Calculated properties

[GGA-PBEsol] L12 CrPt3: density of electronic states g(E) within roughly 0.4 eV on either side of the Fermi level = 1.088 states/eV per atom, spin polarization around the Fermi energy = 59.18 %, maximum spin magnetic moment on a single atom = 2.652 μB, magneto-crystalline anisotropy energy per atom (positive values indicate an easy axis) = 0.000 meV/atom, E_MCA/V (easy axis positive) = 0.000 MJ/m³, orbital moment of the most magnetic element = 0.140 μB [experiment: ordered moment 2.88 μB (for Cr, polarized neutron diffraction)]
[r²SCAN] gold indium antimonide Au5In8Sb2 in Cm, neutral In vacancy defect (site 3 of 8), 45 atoms/cell (remark: doubtful): density of electronic states g(E) within roughly 0.4 eV on either side of the Fermi level = 0.324 states/eV per atom
[r²SCAN] RhNiCuZn intermetallic in F-43m: unit-cell edge length a = 5.803 Å
[DFT-LDA] L12 Pt3In in Pm-3m, Sn substituting for Pt, 1 in 24: density of electronic states g(E) within roughly 0.4 eV on either side of the Fermi level = 0.541 states/eV per atom
[BEEF-vdW] Ni7Zn intermetallic in Fm-3m: density of electronic states g(E) within roughly 0.4 eV on either side of the Fermi level = 1.309 states/eV per atom, spin polarization around the Fermi energy = -53.07 %, maximum spin magnetic moment on a single atom = 0.542 μB
[rev-vdW-DF2] GaSe in Cmcm: unit-cell edge length a = 3.790 Å, b-axis length = 6.561 Å, lattice constant c = 16.09 Å, theoretical density = 4.936 g/cm3, mean nearest-neighbor separation = 2.469 Å, mean separation ⟨d⟩ between selenium and its 3 closest neighbors = 2.486 Å [experiment: GaSe (phase not stated): density 5.03 g/cm³ (298 K)]
[GGA-PBEsol] BaMgPF(1 0 1) slab in P4/nmm, 7.8 Å thick: CBM depth below vacuum = 2.97 eV
[r2SCAN+rVV10] MgMnBi2S4Cl2 in C2/m, neutral S vacancy (4-fold site), 30-atom cell (remark: not the ground state): total spin moment ms of the cell = 15 μB, maximum spin magnetic moment on a single atom = 4.457 μB
[GGA-PBEsol] europium iron antimonide EuFe4Sb12 in Im-3, neutral Fe interstitial, 34 atoms/cell (remark: not the ground state): maximum change in position of a host atom = 0.330 Å
[vdW-DF3-opt1] Ti3Sn intermetallic in Pm-3m, Ba on the Ti site, 1 in every 24 substituted: substitution energy E_sub = 2.82 eV
[MEAM (force field)] Pt3Cu2 intermetallic in P-3m1, (10-10) surface plane, 9.4 Å thick: E_surf = 1.88 J/m²
[DFT-LDA] sodium indium bismuth iodide Na2InBiI6 in R3, neutral In antisite on the Na site (site 1 of 2), 40-atom supercell, referenced to the pure elements (remark: doubtful: it includes the strain energy of another functional's geometry): defect formation energy = 1.82 eV
[r²SCAN] L10 NiFe in P4/mmm, Li on the Fe site, 1 in every 16 substituted: substitution energy E_sub = 0.68 eV
[HISS] RbTlI2 in R3m: calculated smallest direct gap = 3.913 eV
[GAM] Ba2Rh2Zn intermetallic in R-3m, (11-20) surface plane, 6.7 Å thick: density of electronic states g(E) within roughly 0.2 eV on either side of the Fermi level = 0.750 states/eV per atom
[GGA-PBEsol] Nb7Ru intermetallic in I4/mmm, (1 0 0) surface plane, 9.1 Å thick: E_surf = 2.50 J/m²
[DFT-LDA] IrAg2Zn8 in Immm, (001) surface, 5.7 Å film: vacuum work function = 4.06 eV
[GGA-PBEsol] Ba2H2Br3Cl in Pm: compression modulus = 29 GPa
[SevenNet-l3i5 (machine-learned potential)] In4PAs2Sb in I-42m: Hill shear modulus = 21.39 GPa, VRH Young's modulus = 55.43 GPa, single-crystal elastic constant C11 = 67.18 GPa, single-crystal elastic constant C12 = 34.41 GPa, single-crystal elastic constant C13 = 34.40 GPa, single-crystal elastic constant C33 = 66.78 GPa
[r²SCAN] silver manganese chromium sulfide Ag2MnCr2S6 in C2/m, (0 1 0) surface plane, 15.4 Å thick: mean nearest-neighbor separation = 2.345 Å, height difference between the highest and lowest nuclei in the film = 13.93 Å, min. internuclear distance = 2.258 Å
[GGA-PBEsol] copper silver nickel oxide Cu2AgNi3O6 in C2/m (remark: doubtful: it relaxed to a cell whose proportions differ from the given one's by over 8%): density of electronic states g(E) within roughly 0.4 eV on either side of the Fermi level = 0.483 states/eV per atom, spin polarization around the Fermi energy = 62.96 %, maximum spin magnetic moment on a single atom = 0.714 μB, formation energy referenced to the R-3m phases of CuNiO2 and AgNiO2 = 10.35 meV/atom
[r²SCAN] niobium molybdenum silicide NbMoSi in P-62m, Mn on the Mo site, 11.1% Mn-doped: density of electronic states g(E) within roughly 0.4 eV on either side of the Fermi level = 0.376 states/eV per atom
[GGA-PBEsol] ZrNb3Al2C2 in P3m1, (11-20) surface, 7.8 Å film: E_surf = 2.67 J/m²
[MACE-MPA-0 (machine-learned potential)] Ti3Pt3Ge2Si(1 0 0) slab in Imm2, 6.2 Å thick: E_surf = 1.66 J/m²
[GGA-PBEsol] ordered Ge0.0625Si0.9375 in R3, neutral Si vacancy defect (site 1 of 7), 32 atoms/cell: density of electronic states g(E) within roughly 0.4 eV on either side of the Fermi level = 0.192 states/eV per atom
[r2SCAN+SOC] Sc4IrCu2Zn intermetallic in R-3m: density of electronic states g(E) within roughly 0.4 eV on either side of the Fermi level = 0.620 states/eV per atom
[r²SCAN] RuCo2Ni3Al6 intermetallic in Pmm2: unit-cell edge length a = 2.936 Å, b-axis length = 5.763 Å, lattice constant c = 8.468 Å
[PET-OMat-S (machine-learned potential)] Fe2PtNi4 intermetallic in Cm (remark: without LO-TO splitting): highest optical phonon frequency at Γ = 263 cm⁻¹
[GGA-PBEsol] La6GeTe5 in C2/m, (010) surface, 20.2 Å film: E_surf = 0.73 J/m²
[r2SCAN+SOC] SrIrRh2Ga4 intermetallic in R-3m: density of electronic states g(E) within roughly 0.2 eV on either side of the Fermi level = 0.399 states/eV per atom
[mBEEF] ThCr2Si2-type SrCo2Si2 in I4/mmm, (100) surface, 3.9 Å film: vacuum work function = 3.57 eV
[r²SCAN] zirconium rhodium germanide Zr4RhGe in I422, (1 0 0) surface plane, 9.8 Å thick: E_surf = 2.08 J/m²